Compound  Symmetry  System  Method  Remark  Result  lab value
PdCd3  Pm-3m, cubic  (111) surface plane, film thickness 7.2 Å  GGA-PBE  doubtful: it includes the strain energy of another functional's geometry  specific surface energy 0.48 J/m2  -
NaLuO2  I41/amd, tetragonal  (001) surface plane, film thickness 5.0 Å  PBE0@PBE  -  electron affinity 1.24 eV  -
Bi3SbS3Te3  Pm, monoclinic  -  PBE+D3(BJ)  -  cell parameter a 7.190 angstrom; b-axis length 4.149 angstrom; c 9.991 angstrom; theoretical density 7.048 g/cc; mean nearest-neighbor separation 2.894 angstrom; interaxial angle β in the conventional cell 103.9 degrees  -
tungsten disulfide (WS2)  P63/mmc, hexagonal  nanosheet, number of layers: 1  r²SCAN  -  electron affinity 3.85 eV  WS2 (R3m): electron affinity 3.62 eV (film, 1 layer, inverse photoemission with UPS)